First-principles data

Crystal, Space group, System, Method, Result, experimental value
GaPSe4, I-4, -1.2% biaxial strain in the (001) plane, RPBE, average volume per atom 30 Å³ per atom, -
InVN2Cl2, Cm, "-3% biaxial strain in the (100) plane, other dimensions held", DFT-LDA, "ΔE vs. the undeformed cell 16.28 meV/atom; average in-plane normal stress (+ tensile, − compressive) -5.486 GPa", -
AlNbO4, P-4m2, at 8 GPa, MACE-MPA-0 (machine-learned potential), average volume per atom 10 Å³ per atom, -
MgV2O6, C2/m, +1.6% uniaxial strain along [100], PET-MAD-S 1.6 (machine-learned potential), average volume per atom 13 Å³ per atom, unstrained MgV2O6 (C2/m): volume = 11.28 Å³/atom (diffraction)
C2GeSi, C2/m, at 6 GPa, GFN1-xTB (tight binding), density of states within about 0.2 eV of the Fermi energy 0.192 states/eV per atom, -
PbWO5, Pc, -, PET-MAD-S 1.6 (machine-learned potential), G_VRH 49.82 GPa; Hill Young's modulus E_H 131.8 GPa, -
Pb2TiRuO6, I4/m, -, DFT (PBE), formation energy per atom -1.6 eV/atom, -
ordered Ta0.5Nb0.5, P4/nmm, -, DFT (PBEsol), average volume per atom 18 Å³ per atom, -
CoNi2Al3, P4/mmm, +1% biaxial strain in the (001) plane, DFT (PBEsol), net magnetic moment μ 0.1 μB per atom, -
CrHfF7, P2_1, -, r2SCAN meta-GGA, net magnetic moment μ 0.3 μB per atom, -
In2AlSb3, I-4m2, -, DFT (PBE), G_VRH 22.29 GPa; Hill Young's modulus E_H 56.57 GPa; elastic modulus C11 74.52 GPa; elastic modulus C12 18.06 GPa; elastic modulus C13 30.27 GPa; elastic modulus C33 60.65 GPa, -
Li2MnCu2O4, Cmcm, -, r2SCAN meta-GGA, maximum site-projected spin moment 3.700 μ_B, -